compound; symmetry; system; theory; remark; result; measured
Na2ZrB2O6; R-3, No. 148; -; r²SCAN; -; V/N 11 Å³ per atom; -
Sr3OI3Cl; P-1; -; an optimally tuned hybrid (PBE-based, with a spin-orbit correction); -; theoretical band gap indirectness (E_dir − Eg) from the optimally tuned hybrid 0.00 eV; -
CuFe2GaTe4; I-42m; -; HSE06; -; theoretical energy gap 1.7 eV; -
Li2MoO4·H2O; P21; -; PBEsol; -; "maximum thickness-shear electromechanical coupling coefficient k² 12.0 %; largest thin-film transverse piezoelectric coefficient e31,f 0.38 C/m2; maximum energy harvesting figure of merit e31,f²/ε 2.7 GPa"; -
double perovskite CdBa2TeO6; -; -; HSE06; -; theoretical energy gap 3.0 eV; CdBa2TeO6 (I4/m): band gap = 3.3 eV (powder, diffuse reflectance)
ScCa2LiO4; I4/mmm, No. 139; -; r²SCAN; -; net magnetic moment μ 0.0 μB per atom; -
Sc5TlTe8; C2/m, No. 12; -; r2SCAN+rVV10; -; theoretical energy gap 0.6 eV; -
PdBiTe; P-3m1, No. 164; -; LDA; -; net magnetic moment μ 0.0 μB per atom; -
IrRhMg2; Imm2, No. 44; -; PBE; -; ΔEf -0.3 eV/atom; -
AlMg2LiNa4F12; P21, No. 4; -; r²SCAN; -; net magnetic moment μ 0.0 μB per atom; -
Ti2SiAs3; P-4m2, No. 115; -; PBE; -; "density 5.90 g/cm³; energy relative to competing phases 28 meV per atom; atomisation energy per atom 4.63 eV/atom; D(EF) 0.32 per eV per atom"; -
antifluorite Ca2Si; -; -; r²SCAN; -; V/N 31 Å³ per atom; -
pyrargyrite (Ag3SbS3); R3c; -; r²SCAN; -; clamped-ion permittivity ε∞ computed with the r2SCAN functional 7.92; -
ordered Cd0.5Zn0.5As2; F222, No. 22; -; DD-RSH-CAM with spin-orbit coupling; -; theoretical energy gap 1.1 eV; -
weberite-type Na2Te2O7; -; -; r2SCAN+rVV10; -; ΔEf -1.4 eV/atom; -
Li3Cu2SbO6; C2/m; compare: mixture; LDA against the same mixture; -; LDA energy relative to the mixture of competing phases 70 meV per atom; -
TlSeH; P21/m, No. 11; -; r²SCAN; -; net magnetic moment μ 0.0 μB per atom; -
WLiO2N; Cc, No. 9; -; r2SCAN+rVV10; -; "density 7.55 g/cm³; energy relative to competing phases 77 meV per atom; atomisation energy per atom 5.88 eV/atom"; -
CsBiMo2O8; Pccm; -; r²SCAN; -; "minimum energy separation to the next conduction band for states near the CBM 0.00 eV; minimum splitting between the top two valence bands near the VBM 0.49 eV; abs(Ec↑ − Ec↓) 0.00 eV; splitting between the spin-up and spin-down valence band maxima 0.00 eV"; -
RhTe2; Pnnm, No. 58; -; r²SCAN; -; ΔEf -0.4 eV/atom; -
CrB-type ZrSi; -; -; PBEsol; -; "e-ph-limited resistivity at room temperature, minimised over current direction 10.86 μΩ-cm; ratio of the resistivity along the least conductive direction to that along the most conductive 1.24; resistivity due to phonon scattering at 77 K, calculated with Ziman's formula 1.19 μΩ-cm; temperature coefficient of the phonon-limited resistivity at room temperature 0.40 % per K; Drude scattering time τ at room temperature 29.7 fs; plasma frequency (PBEsol) 3.65 eV"; -
ordered K0.5Na0.5MgF3; R3, No. 146; -; r²SCAN; -; static k value 10; -
La2C3; C2/m, No. 12; -; PET-OMat, harmonic (on a structure that the potential relaxed and DFT didn't); -; "lowest Γ-point optical phonon frequency from a machine-learned potential (negative if imaginary) 93 1/cm; highest zone-centre mode wavenumber from an ML force field neglecting LO/TO splitting 1540 1/cm; phonon ω_min over cell-doubling q (ML potential, < 0 if imaginary) 39 1/cm; imaginary soft-mode frequency from an ML potential (most negative value, 0 if none) 0 1/cm; phonon ω_max (MLIP) 1540 1/cm; average phonon frequency from a machine-learning interatomic potential 366 1/cm"; -
Bi4Ba3RbO12; R32, No. 155; -; r²SCAN; -; theoretical energy gap 0.0 eV; -
Y2C2HCl; Cm, No. 8; -; r2SCAN+rVV10; -; ΔEf -1.0 eV/atom; -
Er2NdO3Br3; P-3m1, No. 164; -; r²SCAN; -; "density 6.46 g/cm³; energy relative to competing phases 40 meV per atom"; -
CdCl2-type CdBr2; -; -; HSE06; -; theoretical energy gap 4.0 eV; band gap = 4.47 eV
Pb2In2Ba; C2/m, No. 12; -; r²SCAN; -; V/N 34 Å³ per atom; -
Zr2Be2SiB; Pmmn; -; anisotropic Eliashberg theory in r2SCAN; -; anisotropic Eliashberg Tc (r2SCAN) 0.0 K; -
dolomite-type BaTiB2O6; -; -; the Bethe-Salpeter equation (on r2SCAN's bands); -; "Bethe-Salpeter binding energy Eb of the first singlet exciton 1.160 eV; energy of the first bright exciton relative to the lowest singlet exciton 486 meV; energy spacing from the lowest singlet exciton (S1) to the first nondark one 486 meV; first bright exciton's total oscillator strength 0.20 per nm³; f_osc (first bright exciton, optimal polarization) 0.3 per nm³; singlet–triplet exchange splitting of the lowest exciton 48.3 meV"; -
SiP2; Pnnm, No. 58; -; r²SCAN; -; "density 3.10 g/cm³; energy relative to competing phases 46 meV per atom; atomisation energy per atom 3.92 eV/atom; D(EF) 0.12 per eV per atom"; -
HoB2C2; P4/mbm; -; r²SCAN; 4f moments left out; net magnetic moment μ 0.0 μB per atom; -